## Hf2Ru2VN5 [I4/mmm]
DFT-LDA results
magnetic moment per atom: 0.06 μB per atom

## Mg3Mn4O7 [Immm], -3.6% biaxial strain in the (100) plane
DFT (PBEsol) results
magnetic moment per atom: 1.27 μB per atom

## GaAgNd2 [No. 123], 6 GPa
DFT (PBEsol) results
magnetic moment per atom: 1.82 μB per atom

## PtFe2Mn [No. 25], biaxially strained by +2% in the (100) plane
DFT (PBE) results
magnetic moment per atom: 2.33 μB per atom

## Bi2Mg2Eu [No. 164], biaxially strained by +0.8% in the (0001) plane
r2SCAN meta-GGA results
magnetic moment per atom: 1.40 μB per atom
lab value: unstrained Bi2Mg2Eu (trigonal CaAl2Si2-type, P-3m1): saturation moment per atom = 1.36 μB (single crystal, 2 K, SQUID magnetometry)

## MnRb3F6 [No. 2]
r2SCAN meta-GGA results
magnetic moment per atom: 0.40 μB per atom

## CoCl2 [P-3m1], on the lattice of CoBr2
rVV10 results
magnetic moment per atom: 1.00 μB per atom

## Sn3CuO4, 2D sheet, uniaxially strained in-plane by +3%, normal to a shortest lattice vector
PBEsol+D3 results
magnetic moment per atom: 0.00 μB per atom

## Co9Fe [No. 187], 6 GPa
WC results
magnetic moment per atom: 1.60 μB per atom

## TaVO4 [No. 115], 4.5 GPa
DFT (PBEsol) results
magnetic moment per atom: 0.33 μB per atom

## NiFeB2 [No. 38]
DFT (PBEsol) results
magnetic moment per atom: 0.23 μB per atom

## ReO3-type iron(III) fluoride [No. 221], biaxially strained by +1.6% in the (001) plane
HSEsol results
magnetic moment per atom: 1.25 μB per atom

## VPt3Se8 [P-3m1], +1% uniaxial strain along [1-100]
optB86b-vdW results
magnetic moment per atom: 0.14 μB per atom

## ZnCo2Ge [Fm-3m], on the lattice of FeCo2Ge
DFT (PBEsol) results
magnetic moment per atom: 0.04 μB per atom

## VTiBa2S6 [No. 164], biaxially strained by +2% in the (0001) plane
r2SCAN meta-GGA results
magnetic moment per atom: 0.06 μB per atom

## Sn2NbMn [No. 4]
DFT (PBE) results
magnetic moment per atom: 0.67 μB per atom

## CrAuO2 [No. 166]
rSCAN results
remark: not the ground state
magnetic moment per atom: 0.75 μB per atom

## nickel (Ni) [No. 225]
DFT-LDA results
magnetic moment per atom: 0.62 μB per atom
lab value: saturation moment per atom = 0.604 μB (fcc, 0 K)

## quadruple perovskite CaCu3Mn4O12 [Im-3]
DFT (PBE) results
magnetic moment per atom: 0.45 μB per atom

## TiZnNd2O6 [No. 123], 15 GPa
DFT (PBEsol) results
magnetic moment per atom: 0.63 μB per atom

## MnAg5O4 [No. 31]
r2SCAN meta-GGA results
magnetic moment per atom: 0.40 μB per atom

## Ba2Zr2V3O12 [R-3]
DFT (PBEsol) results
magnetic moment per atom: 0.16 μB per atom

## Ga4Mn [No. 229], -3% [110] uniaxial strain
DFT (PBE) results
magnetic moment per atom: 0.00 μB per atom

## Pd5Ni4Co [No. 187]
DFT (PBEsol) results
remark: doubtful
magnetic moment per atom: 0.62 μB per atom

## FePO3 [No. 160], biaxially strained by -1.5% in the (0001) plane
DFT (PBEsol) results
magnetic moment per atom: 0.00 μB per atom

## ZnMnCaF6 [No. 163]
r2SCAN meta-GGA results
magnetic moment per atom: 0.56 μB per atom

## MnMg4O5 [No. 139], biaxially strained by +2% in the (001) plane
DFT (PBEsol) results
magnetic moment per atom: 0.48 μB per atom

## Ta5Cr3Al2C6 [P3m1], -1.5% biaxial strain in the (0001) plane
DFT (PBE) results
remark: doubtful
magnetic moment per atom: 0.28 μB per atom

## MnCs2Te2 [No. 72]
DFT (PBEsol) results
magnetic moment per atom: 1.00 μB per atom

## MgCuO2 [No. 123], using the CuMnO2 cell parameters
DFT (PBE) results
magnetic moment per atom: 0.00 μB per atom

## CuCo2Hf [No. 156], using the TiCo2Cu cell parameters
DFT (PBEsol) results
magnetic moment per atom: 0.76 μB per atom

## CsCl-type NiMn, biaxially strained by +1.2% in the (110) plane
DFT (PBE) results
remark: not the ground state
magnetic moment per atom: 0.00 μB per atom